First-principles data

Cd2Zn3SSe4 (R3m) by DFT-HSE06 => calculated smallest direct gap 1.863 eV
ordered Zn0.5Cd0.5P2 (Pc) by vdW-DF-cx => calculated smallest direct gap 1.684 eV
Mg2PtO4 (Cmmm) by DFT (LDA) => calculated smallest direct gap 1.880 eV
VIrPb (F-43m) by DFT-HSE06 => calculated smallest direct gap 1.584 eV, hole mass (harmonic mean over directions) 0.730 m_e
ordered Ga0.5Al0.5N (Pmmn) by DFT-r2SCAN => calculated smallest direct gap 3.103 eV
Pb3SnSe4 (R-3m) by DFT-HSE06 => calculated smallest direct gap 0.478 eV
ordered SrS0.2Se0.8 (I4/mmm), under an applied pressure of 4 GPa by DD-r²SCANH => calculated smallest direct gap 3.731 eV
Au4H4SeS3 (Cm), -2.4% biaxial strain in the (100) plane by ωB97X => calculated smallest direct gap 6.203 eV
TeCl3 (Cm), at 2 GPa by DSH => calculated smallest direct gap 4.571 eV
LiSn2I5 (C2), -1% axial strain in the [100] direction by HSE12s+SOC => calculated smallest direct gap 1.725 eV
Ge2N2O (Cmc21), +1.6% biaxial strain in the (001) plane, other dimensions held by DFT-r2SCAN => calculated smallest direct gap 3.227 eV
RbLi2As (R-3m), keeping the RbLi2Sb lattice by sX-LDA => calculated smallest direct gap 0.660 eV
RbCs4AuP2 (R-3m) by HSE03 => calculated smallest direct gap 1.588 eV, hole mass (harmonic mean over directions) 0.844 m_e, shear modulus (Hill average) 6.09 GPa, Young's modulus (Hill average) 16.29 GPa, elastic constant C11 27.46 GPa, elastic constant C12 15.46 GPa
AlRhF6 (R-3), -1.5% axial strain in the [1-100] direction by DFT-HSE06 => calculated smallest direct gap 4.390 eV
Ga2Si2O7 (C2/m) by DFT-HSE06 => calculated smallest direct gap 5.737 eV
K4AuBr2Cl (P2/m) by DFT-PBEsol => calculated smallest direct gap 3.266 eV
ordered Sn0.125Si0.875 (Pmm2), under an applied pressure of 1.5 GPa by DFT-r2SCAN => calculated smallest direct gap 0.543 eV
Ca2Zn3S4Te (R3m) by HISS => calculated smallest direct gap 1.316 eV
AgCuIn2Te4 (I-42m) by DFT-HSE06 => calculated smallest direct gap 0.709 eV
AgSbF6 (R-3) by HISS => calculated smallest direct gap 5.144 eV
Cd3Mg2STe4 (R3m) by r²SCAN+rVV10 => calculated smallest direct gap 0.901 eV
LiHgBiF6 (P3), +1% uniaxial strain along [0001], other dimensions held by DFT-HSE06 => calculated smallest direct gap 5.479 eV
SrCrO4 (I41/amd) by B3LYP => calculated smallest direct gap 4.010 eV
LiO (P4_2/mnm), under an applied pressure of 12 GPa by DFT-HSE06 => calculated smallest direct gap 5.770 eV [experimental value: LiO (P63/mmc) at ambient pressure: optical gap 3.0 eV (powder, 295 K, UV/Vis diffuse reflectance)]
Rb4Au4Se2TeS (Imm2) by r²SCAN0 => calculated smallest direct gap 3.857 eV
ordered Rb0.5Li0.5Br (Immm), +0.75% axial strain in the [100] direction by DD-r²SCANH => calculated smallest direct gap 7.290 eV
AuBS2 (P2_1) by SCAN0 => calculated smallest direct gap 2.372 eV
ordered Cd0.4Zn0.6O (I-4m2) by DFT-HSE06 => calculated smallest direct gap 1.594 eV [experimental value: Cd0.4Zn0.6O (alloy, wurtzite, P63mc): optical gap 2.95 eV (direct, electrodeposited polycrystalline film, optical transmission)]
BeZn4S4Te (R3m) by DFT-HSE06 => calculated smallest direct gap 1.156 eV, hole mass (harmonic mean over directions) 0.314 m_e
ordered Hg0.8Cd0.2S (R3m), keeping the Hg4ZnS5 lattice by HISS => calculated smallest direct gap 1.095 eV
ZrSn2S6 (R-3) by DFT (LDA) => calculated smallest direct gap 0.736 eV
N (Cmcm), +3% uniaxial deformation along [010], cell otherwise fixed by B1WC => calculated smallest direct gap 9.301 eV [experimental value: N2 (Pa-3): optical gap 8.5 eV (film, 6 K, VUV absorption)]